Calculated properties

C15 NbCr$_{2}$ (#227), pressure: 4.5 GPa | rVV10 | near-Fermi-level density of states (DOS, window half-width ≈ 0.2 eV) 1.180 states/eV per atom
Ta$_{2}$W$_{6}$NbMo (#38) | LDA (remark: doubtful: it includes the strain energy of another functional's geometry) | formation energy -0.06 eV per atom
orthorhombic AuBa<sub>2</sub>N (No. 63), +2% biaxial strain in the (001) plane | r²SCAN | unit-cell parameter a 3.951 Å | b 20.39 Å | length of lattice vector c 5.555 Å | mass per unit volume 7.208 g/cm³ | mean NN distance 2.874 Å | minimum first-shell coordination distance d$_{min}$ of N 2.743 Å
MgAg$_{2}$SnTe$_{3}$Se (#8) | PET-OMat-S (machine-learned potential) | average volume per atom 32.8 Å^3/atom
MgCrMn2B4 (Pmmm) | PBEsol | frequency of the lowest Γ-point optical mode (negative values denote imaginary frequencies) 148.9 1/cm
RuTi2O6 (P312) | HSE06 | calculated band gap 0.00 eV
monoclinic Ga2S3 (Cc), +2.25% shear strain between [001] and [010] | GLLB-SC | calculated band gap 3.41 eV; vs experiment: unstrained Ga2S3 (monoclinic, Cc): band gap = 3.05 eV (single crystal, 300 K, thermoreflectance)
tetragonal Pd<sub>2</sub>USi<sub>2</sub> (No. 139), +3.6% biaxial strain in the (001) plane | PBEsol | average volume per atom 16.9 Å^3/atom; vs experiment: unstrained Pd2USi2 (I4/mmm): volume = 17.67 Å³/atom (diffraction)
CH$_{5}$NSe$_{2}$ (#7), pressure: 4 GPa | r2SCAN+D3(BJ) | average volume per atom 11.7 Å^3/atom
CdI2-type TiTe$_{2}$, -1% uniaxial strain parallel to [11-20] | r2SCAN+D3(BJ) | ⟨ε$_{⊥}$⟩ 0.269 %
C11H8BrN3O (P-1), at 3 GPa | r2SCAN+rVV10 | calculated lowest direct bandgap 2.317 eV
CsRbAs$_{2}$O$_{5}$ (#1) | HSE06 | calculated lowest direct bandgap 5.593 eV